First-principles data

Cs2KMoBr4Cl2 (I4/mmm) by HSE06 -> highest spin magnetic moment among all atomic sites 2.549 Bohr magnetons
Zr4CoAg (P4/mmm), (110) surface, 6.8 Å film by EAM (force field) -> γ_surf 1.55 J m⁻²
BaPbTi2O6 (Amm2), point defect Pb_Ti⁰, 30-atom simulation cell by HSE06 -> computed largest gap near EF 3.240 eV, computed energy of the lowest unoccupied state relative to the highest occupied state 3.240 eV
Sc2IrCrO8 (Cmmm) by LDA (remark: doubtful: it includes the strain energy of another functional's geometry) -> formation energy from the elements -2.46 eV per atom
KOsF6 (R-3) by optB86b-vdW -> highest spin magnetic moment among all atomic sites 2.178 Bohr magnetons
Ca2MnPt4Ga3 (P-4m2), point defect Ga_Pt⁰ (site 1 of 3), 30-atom simulation cell by HSE06 -> electronic density of states near the Fermi level (within about 0.4 eV) 0.355 states/eV per atom, spin polarization ratio near the Fermi energy -4.34 %, net spin magnetisation per cell 13.83 Bohr magnetons, highest spin magnetic moment among all atomic sites 4.344 Bohr magnetons
Ba3Ga2, thin film exposing the (110) face, ≈12 Å thick, Ba → Eu substitution at the outermost Ba sites by PBEsol -> total magnetic moment per atom 0.74 μ_B/atom
PtPd4Ni4 (I4/mmm), (100) face, 8.0 Å slab by PBEsol -> electronic density of states near the Fermi level (within about 0.2 eV) 1.636 states/eV per atom, spin polarization ratio near the Fermi energy -67.78 %, highest spin magnetic moment among all atomic sites 0.920 Bohr magnetons
V2Mo3Cr4 (P-3m1), (10-10) surface, 3.6 Å film by PET-OMat-S (machine-learned potential) -> γ_surf 2.90 J m⁻²
RbMnO6I (P312), neutral Mn interstitial, 27-atom cell by PBEsol+DMFT -> largest long-lived d-shell local moment in the paramagnetic state 4.858 Bohr magnetons, largest equal-time local magnetic moment of any d shell 4.873 Bohr magnetons
Sc9NbGe6 (P-31m), dopants far apart by PBEsol (remark: doubtful: the average over energy may be far from the value at the Fermi level itself, and can even change the other way) -> electronic density of states near the Fermi level (within about 0.4 eV) 0.717 states/eV per atom
ZnSe (Pmmn), (100) face, 6.0 Å slab by HSE06 -> γ_surf 0.35 J m⁻²; vs lab value: ZnSe (F-43m): surface energy 0.6 J/m² ((110) face, fracture energy, fracture experiments)
BiTeCl (P63mc), two-dimensional structure, 2 layers thick by HSE06@PBE -> computed lowest direct band-gap energy E_dir 1.760 eV; vs lab value: bulk BiTeCl (polar hexagonal layered, P63mc): band gap 0.7 eV (optical spectroscopy)
TiSn2S6 (R-3), two-dimensional structure, 2 layers thick by MVS (remark: doubtful: the cells may differ in a second way, such as a distortion that only some of them made, so their differences needn't come from the stated change) -> computed band gap Eg 1.03 eV
Mg4ZrAg5 (P4/mmm), (101) face, 12.4 Å slab by AM05 (remark: doubtful: it includes the strain energy of another functional's geometry) -> γ_surf 1.39 J m⁻²
HgBiAs (P3m1) by r2SCAN -> electronic density of states near the Fermi level (within about 0.4 eV) 0.225 states/eV per atom
MgZr6Bi2 (P-62m), (10-10) surface, 13.5 Å film by LDA -> electronic density of states near the Fermi level (within about 0.2 eV) 1.005 states/eV per atom
Sr2NH (R-3m), (10-10) surface, 5.4 Å film by sX-LDA -> computed lowest direct band-gap energy E_dir 0.544 eV
La4SiAs2Se (P2/m), point defect P_Si, substitution level 1/4 by PBEsol -> substitution energy E_sub -2.19 eV
In4Ga3Sb7 (R3), neutral Sb vacancy (site 1 of 3), 28-atom cell, from the pure elements by PBEsol -> defect formation enthalpy ΔHf 2.36 eV
4H-NbSe2 (P-6m2), point defect Sn_Nb (site 1 of 3), substitution level 1/16 by rVV10 (remark: doubtful: the cell isn't fully relaxed) -> substitution energy E_sub 3.29 eV
Ta2BP (P63/mmc) by MGGAC -> electronic density of states near the Fermi level (within about 0.2 eV) 0.195 states/eV per atom
Nb6Ru7 (R-3m), (10-11) face, 4.4 Å slab by r2SCAN+SOC -> workfunction 4.03 eV
La2Rh3GaSi4 (P-4m2), point defect V_Si⁰ (site 1 of 3), 30-atom simulation cell by r2SCAN -> average displacement of first-nearest-neighbor atoms away from the defect site -0.087 Å, maximum atomic displacement in the host lattice 0.203 Å
Pt2SSe3 (P3m1), point defect Br_Se (site 1 of 3), doped with 3.7% bromine by r2SCAN+rVV10 -> electronic density of states near the Fermi level (within about 0.4 eV) 0.263 states/eV per atom
Ta2O5 (Cmmm), point defect H_O (site 3 of 3), doped with 10% hydrogen by r2SCAN -> a 3.884 Å, lattice constant b 12.89 Å, c 3.848 Å, mean distance between the dopant and its 2 nearest neighbours 1.918 Å, volumetric strain based on volume per atom -0.191 %
ZnC2O4 (P21/c), point defect Ag_Zn, substitution level 1/4 by r2SCAN+D3(BJ) -> a 5.427 Å, lattice constant b 5.094 Å, c 6.221 Å, mean distance between the dopant and its 6 nearest neighbours 2.272 Å, volumetric strain based on volume per atom 4.246 %
PtTa2S2Se4 (C2/m), two-dimensional structure, 1L nanosheet by SevenNet-0 (machine-learned potential) (remark: doubtful: it includes the strain energy of another functional's geometry) -> formation energy from the elements -0.77 eV per atom
CdHg2SeTe2 (Cmc21), (010) face, 3.9 Å slab by HSE06 -> computed band gap Eg 1.88 eV
KIn2ClBr2 (I4/mmm), (110) face, 6.4 Å slab by PBEsol -> electron affinity χ 2.21 eV
Ca2NbN3 (C2/c) by r2SCAN -> electron effective mass m* 0.54 m0
PoGa2Se4 (I4/m), (101) surface, 9.7 Å film by HSE06 -> computed band gap Eg 2.06 eV